compound  symmetry  case  theory  remark  result  experiment
FeP  Pnma  on the lattice of FeAs  DFT (PBEsol)  -  largest on-site spin moment 1.000 Bohr magnetons  unstrained FeP (Pnma): ordered moment = 0.46 μB (for Fe, 4.2 K, Fe I site)
orthorhombic FeNbO4  Cmmm  -  PBE+rVV10L  -  largest on-site spin moment 3.864 Bohr magnetons  -
K2NiF4-type Sr2MnO4  -  shear strain of +3.38% between the [100] and [001] directions  DFT (PBE)  -  largest on-site spin moment 2.583 Bohr magnetons  unstrained Sr2MnO4 (K2NiF4 type, I4/mmm): ordered moment = 2.42 μB (for Mn, along c, neutron diffraction)
L10 NiPt  -  -  DFT (PBE)  doubtful  largest on-site spin moment 0.738 Bohr magnetons; total energy with respect to the CuPt structure type -40.27 meV/atom  Ni0.5Pt0.5 (alloy, Fm-3m): ordered moment = 0.28 μB (for Ni, magnetic diffuse neutron scattering)
RbKCo2F6  P4/mmm  -  r2SCAN meta-GGA  -  largest on-site spin moment 2.730 Bohr magnetons  -
monoclinic Li2CrF5  C2/c  -  r2SCAN meta-GGA  -  largest on-site spin moment 2.870 Bohr magnetons  -
trigonal LiHgCrF6  P-31c  -  PBE+U  -  largest on-site spin moment 2.910 Bohr magnetons  -
triclinic Cr4Cu3O8  P-1  -  r2SCAN meta-GGA  -  largest on-site spin moment 3.510 Bohr magnetons  -
tetragonal MnFe2Al  I4/mmm  biaxially strained by +1% in the (100) plane  DFT (PBEsol)  -  largest on-site spin moment 2.191 Bohr magnetons; energy difference ΔE with respect to the unstrained lattice 3.264 meV/atom; mean in-plane normal stress in the tension-positive convention 4.774 GPa  -
rhombohedral PbFe3Mn4O12  R-3  -  r2SCAN meta-GGA  -  largest on-site spin moment 4.030 Bohr magnetons  -
cubic La2FeAlO6  Fm-3m  P = 5 GPa  vdW-DF2  -  largest on-site spin moment 3.901 Bohr magnetons  -
orthorhombic LuCrSn  Pnma  -  DFT (PBE)  -  largest on-site spin moment 3.340 Bohr magnetons  -
rhombohedral Fe2Co4CdSi  R-3m  lattice fixed to that of Fe2Co4ZnSi  DFT (PBE)  -  largest on-site spin moment 2.802 Bohr magnetons  -
rhombohedral SrFe2HfO6  R3  biaxially strained by +3% in the (0001) plane  mBJ  -  largest on-site spin moment 4.037 Bohr magnetons  -
tetragonal BaMnSb2  I4/mmm  -  optB86b-vdW  -  largest on-site spin moment 3.563 Bohr magnetons  ordered moment = 3.95 μB (for Mn, at 4 K, by neutron diffraction, on a single crystal)
tetragonal Rb2K4Co2O5  P42/mnm  -  r2SCAN meta-GGA  -  largest on-site spin moment 2.450 Bohr magnetons  -
BaMn2Ge2O7  Cmcm  -  PBE+U  -  largest on-site spin moment 4.580 Bohr magnetons  -
NbCrP  Pnma  -  DFT (PBE)  -  largest on-site spin moment 1.390 Bohr magnetons  -
hexagonal Ti3VO8  P63mc  -  HSE06 hybrid DFT  -  largest on-site spin moment 0.785 Bohr magnetons  -
rhombohedral BaLa2FeO6  R-3  -  DFT (PBEsol)  -  largest on-site spin moment 1.761 Bohr magnetons  -
cubic perovskite LaCrO3  -  lattice fixed to that of LaVO3  optB86b-vdW  -  largest on-site spin moment 2.628 Bohr magnetons  unstrained LaCrO3 (orthorhombic perovskite, Pnma): ordered moment = 2.5 μB (for Cr, neutron diffraction)
calcite-type FeBO3  R-3c  -  HSE03  not the ground state  largest on-site spin moment 4.124 Bohr magnetons  ordered moment = 4.7 μB (for Fe, at 77 K)
tetragonal HfWTi2O8  P-4m2  -  DFT (PBEsol)  -  largest on-site spin moment 0.464 Bohr magnetons  -
rhombohedral CuSnO3  R-3  -  HSE06 hybrid DFT  not the ground state  largest on-site spin moment 0.691 Bohr magnetons  -